PBE0@PBE run on ordered InGa0.5Al0.5S3 (P-6m2), 2 GPa finished: calculated lowest direct bandgap = 2.182 eV
GGA-PBE run on β-tridymite SiO2 finished: calculated lowest direct bandgap = 5.443 eV [experiment: SiO2 (P42/mnm): optical gap = 8.75 eV (single crystal, 290 K, optical absorption threshold)]
HSE06@PBE run on pyrite-type CdS2 (Pa-3) finished: calculated lowest direct bandgap = 2.436 eV
HSE06@PBE run on ZrPtS2Se2 (P3m1) finished: calculated lowest direct bandgap = 1.813 eV
PBE0@PBE run on LiInO2 (R-3m) finished: calculated lowest direct bandgap = 4.724 eV
HSE06@PBE run on LaLuAl2O6 (P4/mmm), 10 GPa finished: calculated lowest direct bandgap = 5.505 eV
HSE06 run on rock-salt TlBr (Fm-3m) finished: calculated lowest direct bandgap = 2.871 eV [experiment: TlBr (CsCl structure, Pm-3m): smallest direct gap = 3.02 eV (4.2 K, X6+ to X6-)]
GW (G₀W₀@LDA) run on GaN (P-6m2) finished: calculated lowest direct bandgap = 2.716 eV [experiment: GaN (P63mc): band gap = 3.44 eV (direct)]
GGA-PBE run on CdZnSSe (Cm) finished: calculated lowest direct bandgap = 0.989 eV [experiment: Cd0.5Zn0.5S0.5Se0.5 (wurtzite, P63mc): band gap = 2.45 eV (film, 300 K, optical transmission)]
HSE06 run on AgAlCl2Br2 (Cm) finished: calculated lowest direct bandgap = 3.869 eV
LDA run on LaYGa2O6 (R32) finished: calculated lowest direct bandgap = 3.348 eV
HSE06@PBE run on KI (P6_3/mmc) finished: calculated lowest direct bandgap = 4.665 eV [experiment: KI (Fm-3m): band gap = 6.3 eV]
WC run on ordered Sn0.5Ge0.5Se2 (I-4) (remark: doubtful: it relaxed to a cell whose proportions differ from the given one's by over 8%) finished: calculated lowest direct bandgap = 1.056 eV
HSE06@PBE run on chalcopyrite AgGaTe2 finished: calculated lowest direct bandgap = 1.112 eV [experiment: band gap = 1.15 eV]
GGA-PBEsol run on MgCd2O3 (P-3m1), +2% biaxial strain in the (0001) plane finished: calculated lowest direct bandgap = 0.577 eV
r²SCAN0 run on Zn2HgSTe2 (P3m1) finished: calculated lowest direct bandgap = 1.438 eV
HSE06@PBE run on InGa2P3 (I-4m2), +2.25% biaxial strain in the (110) plane finished: calculated lowest direct bandgap = 1.759 eV
GW (G₀W₀@PBE) run on ordered Cd0.5Zn0.5S0.75Se0.25 (P3m1) finished: calculated lowest direct bandgap = 1.595 eV
PBE+D3(BJ) run on ordered Sn0.25Ge0.5Si0.25O2 (Imm2), (100) biaxial strain, ε = -1.5% finished: calculated lowest direct bandgap = 2.043 eV
mBJ run on Zn2STe (P3m1) finished: calculated lowest direct bandgap = 1.586 eV
GGA-PBE run on WTe2, two-dimensional structure finished: calculated lowest direct bandgap = 1.226 eV
PBE+D3(BJ) run on SbScSe2Te (R3m), cell parameters taken from SbGaSe2Te finished: calculated lowest direct bandgap = 0.476 eV
PBEsol+D3 run on TeSe5 (C2) (remark: doubtful: the gap is so narrow that the bands may be crossed or inverted) finished: calculated lowest direct bandgap = 0.150 eV
GGA-PBEsol run on ordered Cd0.5Zn0.5Te (P3m1) finished: calculated lowest direct bandgap = 0.533 eV
PBE0@PBE run on TaSbO5 (I4mm) finished: calculated lowest direct bandgap = 4.583 eV
HSE03 run on CuPt-ordered Ga0.5Al0.5As, -2.25% uniaxial deformation along [0001] finished: calculated lowest direct bandgap = 1.466 eV
LDA run on ordered Sn0.5Si0.5O2 (P321), cell parameters taken from GeSiO4 finished: calculated lowest direct bandgap = 2.227 eV
GW (G₀W₀@PBE) run on ordered Ge0.5Si0.5O2 (Cmmm), uniaxial [100] strain of +2%, laterally clamped finished: calculated lowest direct bandgap = 4.798 eV
HSE06 run on BiSbSTe2 (R3m) finished: calculated lowest direct bandgap = 0.825 eV
GGA-PBEsol run on Na2CaOF2 (P4/mmm), (001) biaxial strain, ε = -0.5% finished: calculated lowest direct bandgap = 2.197 eV
HSE06 run on tetragonal BaO2 (I4/mmm) finished: calculated lowest direct bandgap = 3.857 eV
HSE06@PBE run on Pb2BiNbO6 (Pmm2), 4 GPa finished: calculated lowest direct bandgap = 2.104 eV